Computed values

MACE-MPA-0 (machine-learned potential) run on BiSbS3 (space group Pmc21, orthorhombic) finished: average volume per atom = 26.6 Å³ per atom
SevenNet-l3i5 (machine-learned potential) run on CuInSe2 (space group Pmn21, orthorhombic), +1% biaxial strain in the (010) plane finished: average volume per atom = 25.9 Å³ per atom; vs expt.: unstrained CuInSe2 (I-42d): volume 24.29 Å³/atom (diffraction)
r²SCAN run on CoCrO3 (space group R3c, rhombohedral) finished: total magnetic moment per atom = 0.60 Bohr magnetons per atom
PBE0@PBE run on GaAlO3 (space group Cm, monoclinic) finished: calculated Eg = 5.72 eV; vs expt.: GaAlO3 (alloy, R-3c): band gap 6.45 eV (film, XPS energy-loss onset)